DFT results

Within DFT-r2SCAN, SbFeO₃ (space group R3c) is found to have a largest spin moment on one atom of 3.945 μB. Within PET-OMAD-S (machine-learned potential), a (110)-oriented VMn surface (space group Pm3̄m) (4.0 Å film) is found to have a surface energy of 2.99 J/m². a (010)-oriented TiCoSi₄ surface (space group Amm2) (3.5 Å film) was studied in DFT-PBEsol, where its surface energy equals 1.64 J/m². Within HSEsol, wurtzite cadmium monosulfide is found to have a computed band gap of 2.04 eV. In experiments on CdS (P63mc), the band gap is 2.4 eV (295 K). Within DFT-PBE, Ni₂Cu₃Ag (space group Amm2) (remark: doubtful: it includes the strain energy of another functional's geometry) is found to have an energy of formation of 0.11 eV per atom. a (112̄0)-oriented Pb₂TeS surface (space group R3̄m) (6.5 Å film) was studied in DFT-PBEsol, where its surface energy equals 0.55 J/m². diamond-cubic germanium (space group Fd3̄m) was studied in PBE+D3(BJ), where its computed band gap equals 0.00 eV. Nb (columbium) (space group Im3̄m) was studied in DFT-r2SCAN, where its volume equals 18.3 Å³ per atom. Experimentally, it has a volume of 18.07 Å³/atom (diffraction). A N dopant on an O site (next to 3 Al and 1 Mg) in MgZnAl₄O₈ (space group F4̄3m) (3.12% N) was studied in DFT-PBE, where its computed widest gap near the Fermi level equals 3.464 eV and its computed gap between filled and empty levels equals 0.580 eV. A (100) film of SnSiO4 (about 9 Å thick (on the ordered crystal's own axes), with Se for the outermost O) was studied in r2SCAN+rVV10, where its ionization potential equals 5.33 eV. A thin (111)-oriented layer of Ag₂O (disilver oxide) (about 11 Å thick, with S for the outermost O) was studied in DFT-PBE, where its electron affinity equals 4.49 eV. Within DFT-PBEsol, the (001) surface of CuAuSn (space group I4/mmm) (12.8 Å film) is found to have a surface energy of 0.82 J/m².